First-principles data

Task: estimate the DD-r²SCANH result for SrCa2P2 in P-3m1, trigonal.
Answer: calculated smallest direct gap 3.059 eV

Q: What does HISS give for Cd3Hg2Se2Te3 in R3m, rhombohedral?
A: The calculated smallest direct gap is 0.787 eV and the hole mass (harmonic mean over directions) is 0.174 m_e.

Q: What does PBE0 give for KInO2 in P63/mmc?
A: The calculated smallest direct gap is 4.535 eV, the shear modulus (Hill average) is 51.88 GPa, the Young's modulus (Hill average) is 132.6 GPa, the elastic constant C11 is 199.7 GPa, the elastic constant C12 is 78.56 GPa and the elastic constant C13 is 43.59 GPa.

Q: What does vdW-DF2 give for RbBiS2 in R3m, rhombohedral?
A: The calculated smallest direct gap is 1.561 eV.

Task: estimate the DFT-HSE06 result for CdZn3Se3Te in P3m1, trigonal.
Answer: calculated smallest direct gap 0.722 eV and hole mass (harmonic mean over directions) 0.323 m_e

Q: What does DFT-HSE06 give for Al4P2AsSb in Amm2, orthorhombic (+1.5% biaxial strain in the (001) plane)?
A: The calculated smallest direct gap is 1.304 eV.

Q: What does N12-SX give for CaMg2NSb in P4/mmm, tetragonal?
A: The calculated smallest direct gap is 0.437 eV.

Q: What does DFT-HSE06 give for Cu2ZnCdV2O8 in C2/m, monoclinic (+4.5% biaxial strain in the (001) plane, other dimensions held)?
A: The calculated smallest direct gap is 2.394 eV.

Task: estimate the evGW0@r²SCAN result for Pb3Nb2O8 in R-3m, rhombohedral (on the lattice of Ba3Nb2O8).
Answer: calculated smallest direct gap 4.409 eV

Task: estimate the SCAN+rVV10 result for Ti2Ge3C5 in R3m, rhombohedral (on the lattice of Ti2Si3C5).
Answer: calculated smallest direct gap 1.739 eV

Task: estimate the DFT-HSE06 result for BaPbSO6 in P312, trigonal.
Answer: calculated smallest direct gap 3.200 eV

Task: estimate the M08-HX result for BaO in P63/mmc, hexagonal (at 4 GPa).
Answer: calculated smallest direct gap 5.006 eV
When BaO (NaCl type, Fm-3m) at ambient pressure is measured, the smallest direct gap is 3.98 eV (single crystal, 2 K, direct gap at X point).

Q: What does HSE06+D3 give for SnH4 in I-43m, cubic?
A: The calculated smallest direct gap is 7.102 eV.

Task: estimate the PBEsol+D3(BJ) result for CdZnSeTe in I212121, orthorhombic (at 4 GPa).
Answer: calculated smallest direct gap 0.715 eV

Q: What does DFT-r2SCAN give for Mg4S2SeTe in Cm, monoclinic?
A: The calculated smallest direct gap is 2.604 eV.

Q: What does DFT-PBEsol give for MgCdZn2O4 in Cmmm, orthorhombic (+2.25% shear strain between [010] and [001])?
A: The calculated smallest direct gap is 0.842 eV.

Task: estimate the MS2 result for CdGaSbSe in R3m, rhombohedral (on the lattice of CdGaAsSe).
Answer: calculated smallest direct gap 0.714 eV

Task: estimate the DFT-r2SCAN result for ordered MgSe0.2Te0.8 in I-4m2, tetragonal (-2% biaxial strain in the (001) plane).
Answer: calculated smallest direct gap 2.803 eV

Task: estimate the DD-r²SCANH result for orthorhombic InS.
Answer: calculated smallest direct gap 2.433 eV
Experiment gives InS (Pnnm) a smallest direct gap of 2.44 eV (single crystal, 300 K, optical measurements).

Q: What does GW (G0W0 from r²SCAN) give for ScGa2AlN4 in Cmmm, orthorhombic (+3% biaxial strain in the (010) plane, other dimensions held)?
A: The calculated smallest direct gap is 1.193 eV.

Task: estimate the DFT-HSE06 result for HfSi3C4 in P-4m2, tetragonal.
Answer: calculated smallest direct gap 1.748 eV

Q: What does GLLB-SC give for half-Heusler TiPtGe in F-43m (-1.5% biaxial strain in the (110) plane)?
A: The calculated smallest direct gap is 2.201 eV.

Task: estimate the DFT-HSE06 result for ordered In0.5Al0.5P in P3m1, trigonal (-1.5% biaxial strain in the (0001) plane).
Answer: calculated smallest direct gap 2.418 eV
In the lab, In0.5Al0.5P (zincblende random alloy, F-43m) shows a smallest direct gap of 2.6 eV (film, low-temperature optical absorption).

Task: estimate the PBEsol+D3(BJ) result for Sr4MgO5 in I4/mmm.
Answer: calculated smallest direct gap 3.107 eV